HoNi4B (P6/mmm): theory against experiment

### Volume
| source | value | notes |
|---|---|---|
| r2SCAN | 12 Å³/atom | calculated |
| PBE | 12.27 Å³/atom | calculated |
| lab | 12.37 Å³/atom | 300 K, diffraction |

### Lattice constant a
| source | value | notes |
|---|---|---|
| PBE | 4.95 Å | calculated |
| lab | 4.97 Å | polycrystal, 300 K, powder X-ray diffraction |

### Lattice constant c
| source | value | notes |
|---|---|---|
| PBE | 6.939 Å | calculated |
| lab | 6.937 Å | 295 K, powder XRD |
| lab | 6.942 Å | polycrystal, 300 K, powder X-ray diffraction |
| lab | 6.947 Å | 298 K |